1. hcp Ni [P6_3/mmc, no. 194], (0001) face, film thickness 6.1 Å: LDA density of states within about 0.2 eV of the Fermi level 2.014 states/eV per atom, spin polarisation near the Fermi level -81.30 %, largest spin moment on one atom 0.643 μB
2. Si, slab model of the (001) surface, ~10 Å thick, outermost Si replaced by In: LDA (remark: doubtful) density of states within about 0.2 eV of the Fermi level 0.413 states/eV per atom
3. rock-salt TiN [Fm-3m]: GGA-PBEsol density of states within about 0.2 eV of the Fermi level 0.419 states/eV per atom, mean Fermi velocity 7.123 10⁵ m/s
4. NiGe, (100) film, about 8 Å thick, with Si for the outermost Ge: r²SCAN density of states within about 0.2 eV of the Fermi level 0.469 states/eV per atom
5. In, slab model of the (0001) surface, ~14 Å thick, outermost In replaced by Ge: LDA (remark: doubtful) density of states within about 0.2 eV of the Fermi level 0.526 states/eV per atom
6. hexagonal FeGe [P6/mmm, no. 191], (10-10) face, film thickness 7.1 Å: GGA-PBEsol density of states within about 0.2 eV of the Fermi level 0.852 states/eV per atom, spin polarisation near the Fermi level -15.86 %, largest spin moment on one atom 2.087 μB
7. AuCuSn2 [P-3m1, no. 164], (10-10) face, film thickness 11.0 Å: RPBE (remark: doubtful) density of states within about 0.2 eV of the Fermi level 0.468 states/eV per atom
8. CaMnSi [P4/nmm]: r²SCAN density of states within about 0.2 eV of the Fermi level 0.633 states/eV per atom, spin polarisation near the Fermi level -45.82 %, largest spin moment on one atom 2.541 μB [experimental value: ordered moment 3.27 μB (powder, for Mn, neutron diffraction)]